DFT results

Sc2V2O7 (space group C2/m), (010) surface, 13.3 Å film; PBEsol; net moment 0.18 μB per atom
CaCu₃Si₂Ge₂O₁₂ (space group #12); HSE06; net moment 0.15 μB per atom
Ru2RhCo3 (space group P3m1), (11-20) surface, 3.9 Å film; HSE06; net moment 1.40 μB per atom
K₂FeRuO₆ (space group #160); rSCAN; net moment 0.18 μB per atom
RuCo₂Ni₂(100) (space group #12), slab thickness = 3.6 Å; optPBE-vdW; net moment 0.95 μB per atom
NaCuF3 (space group Pnma), (100) surface, 11.1 Å film; LDA; net moment 0.00 μB per atom
TiIr2RhAl4 (space group R-3m); PBEsol (remark: not the ground state); net moment 0.17 μB per atom
CoNiCu₃, (112̄0) thin film, thickness ≈ 7 Å, Ru substituted for the outermost Co; r2SCAN; net moment 0.44 μB per atom
NiFe (space group #129); LDA; net moment 1.43 μB per atom [measured: Fe0.5Ni0.5 (alloy, Fm-3m): saturation moment per atom 1.65 μB (magnetisation)]
BaIr (space group #166); HSE06; net moment 0.40 μB per atom
CuNb₂O₆, (100) thin film, around 11 Å in thickness, indices relative to the ordered structure's axes, outermost O exchanged for Se; HSE06; net moment 0.02 μB per atom
Y₂FeGa₆ (space group #225); LDA; net moment 0.14 μB per atom
ScZr₄Co₅(101) (space group #123), slab thickness = 9.2 Å; HSE06; net moment 0.45 μB per atom
CuV₂O₆(110) (space group #2), slab thickness = 6.4 Å; HISS; net moment 0.11 μB per atom
FeCo₁₀Ni (space group #25); BEEF-vdW; net moment 1.57 μB per atom
L12 PtNi₃ (space group #221); PBEsol; net moment 0.59 μB per atom [measured: saturation moment per atom 0.415 μB (Cu3Au type, 0 K, ordered state)]
CoPdNi (space group C2/m); PBEsol; net moment 0.94 μB per atom
SrLaCoH₆(110) (space group #216), slab thickness = 7.7 Å; HSE06 (remark: doubtful); net moment 0.22 μB per atom
WCo4Al (space group P-3m1), (10-10) surface, 4.0 Å film; BLYP+SOC; net moment 0.86 μB per atom
FePt₂Ni₆(100) (space group #12), slab thickness = 7.7 Å; LDA; net moment 0.83 μB per atom
Rh2CoAl (space group Fm-3m), (110) surface, 4.2 Å film; PBEsol; net moment 0.76 μB per atom
VNi(001) (space group #129), slab thickness = 10.8 Å; r²SCAN+rVV10; net moment 0.52 μB per atom
Co2Pt2Cu (space group Imm2), (010) surface, 7.2 Å film; HISS; net moment 0.97 μB per atom
Fe₃CoNi(110) (space group #99), slab thickness = 6.9 Å; PBEsol; net moment 2.06 μB per atom